First-principles data

Q: What does PET-MAD-S 1.6 (machine-learned potential) give for CaInAlCl6 [P312]?
A: The elastic constant C44 is 6.19 GPa, the Γ-point frequency of the computational cell's topmost phonon branch is 341.3 cm-1, the Voigt-Reuss-Hill Poisson ratio ν_VRH is 0.363, the longitudinal sound velocity vl (polycrystalline) is 3.372 km/s, the polycrystalline transverse sound velocity is 1.564 km/s and the θD from elastic constants is 170.3 K.

Q: What does MS0 give for Ag2MgGeS2Te2 [Fmm2] (remark: doubtful: it includes the strain energy of another functional's geometry)?
A: The formation energy per atom is -0.39 eV atom⁻¹.

Q: What does PET-OMAD-S (machine-learned potential) give for gallium(III) phosphide (GaP) [Cmc2_1]?
A: The θD from elastic constants is 397.5 K.
Experiment gives GaP (F-43m) a Debye temperature of 446 K (300 K).

Q: What does SevenNet-l3i5+D3(BJ) (machine-learned potential) give for rhombohedral Bi2Te3 [R-3m] (-1.5% uniaxial strain along [11-20])?
A: The mean atomic volume is 33.4 Å^3/atom.
Experimentally, unstrained Bi2Te3 (R-3m) has a volume of 33.95 Å³/atom (diffraction).

Q: What does r²SCAN give for Ag2SnTe3 [Imm2] (remark: metallic, and in good metals electrons carry most of the heat; the lattice part leaves out scattering by electrons, so may be too high)?
A: The softest optical mode frequency at q = 0 (negative if unstable) is 21.28 cm-1, the lattice thermal conductivity (κxx + κyy + κzz)/3 at 300 K is 1.179 W/(m·K) and the direction-averaged lattice contribution to the thermal conductivity at 300 K with every element isotopically pure is 1.183 W/(m·K).

Q: What does TM give for MgTaRh2 [P4/mmm]?
A: The mean atomic volume is 15.4 Å^3/atom.

Q: What does PBEsol give for lanthanum(III) oxide (La2O3) [R-3c]?
A: The bulk elastic modulus is 106 GPa.
In the lab, La2O3 (P-3m1) shows a bulk modulus of 113 GPa (powder, high-pressure equation of state).

Task: estimate the r²SCAN result for Cd4Zn2SeS3Te2 [C2] (remark: without LO-TO splitting).
Answer: highest-frequency Γ mode without LO–TO splitting 286 cm-1